According to MACE-MPA-0 (machine-learned potential), Ca₅B₃O₉F (space group Cm) has a volume of 13.0 Å³ per atom. In the lab, it shows a volume of 12.59 Å³/atom (diffraction).
At the optB88-vdW level, ordered Cd₀.₈Zn₀.₂Se (space group I4̄m2) shows a theoretical minimum direct band gap of 0.428 eV.
At the BEEF-vdW level, β-SbO2 (space group C2/c) shows a volume of 13.4 Å³ per atom. Measurements on it find a volume of 12.66 Å³/atom (diffraction).
According to r2SCAN+rVV10, Hf2CrN3 (space group Immm) (+1.5% biaxial strain in the (001) plane) has a density of states N(E) averaged over approximately EF ± 0.2 eV of 0.245 states/eV per atom, a near-EF spin polarization of -10.97 % and a max. atomic spin moment ms of 2.730 μ_B.
According to r2SCAN meta-GGA, Zn₄Cd₃Te₇ (space group R3m) has an a-axis length of 4.448 Å, a lattice constant c of 76.88 Å, a density of 5.643 g/cm^3 and an average nearest-neighbor distance of 2.696 Å.
At the r2SCAN meta-GGA level, Pd₂Mg₃Ca₂ (space group C2/m) (+2% biaxial strain in (001), no Poisson relaxation) shows an average nearest-neighbor distance of 2.854 Å, a shortest Ca–neighbor distance in the first coordination shell of 3.062 Å and a d_max from Ca to its first coordination shell of 3.810 Å.
At the PET-OMat-S (machine-learned potential) level, AuYTe₂ (space group R3̄m) shows a bulk elastic modulus of 35 GPa.
At the GLLB-SC level, Ga₃AlP₂Sb₂ (space group C2) (-2% biaxial strain parallel to (100)) shows a theoretical band-gap energy of 1.65 eV.
At the PET-MAD-S 1.6 (machine-learned potential) level, Mg3TiRh4 (space group R-3m) shows a Voigt–Reuss–Hill shear modulus of 78.95 GPa, a Hill-averaged Young's modulus of 199.1 GPa, an elastic tensor component C11 of 242.8 GPa, an elastic tensor component C12 of 86.66 GPa, an elastic tensor component C13 of 87.44 GPa and an elastic tensor component C33 of 240.1 GPa.
According to r2SCAN+rVV10, TiMnTe4 (space group P-3m1) (at 2 GPa) has a density of states N(E) averaged over approximately EF ± 0.2 eV of 0.499 states/eV per atom, a near-EF spin polarization of 47.75 % and a max. atomic spin moment ms of 3.543 μ_B.
According to DFT (PBEsol), BiHfAl (space group P4/nmm) (using the MgHfBi cell parameters) (remark: without LO-TO splitting) has an ω_max(Γ) of 236 cm^-1.
At the DD-r2SCANH level, Mg₃NP (space group Pm3̄m) shows a theoretical band-gap energy of 2.75 eV.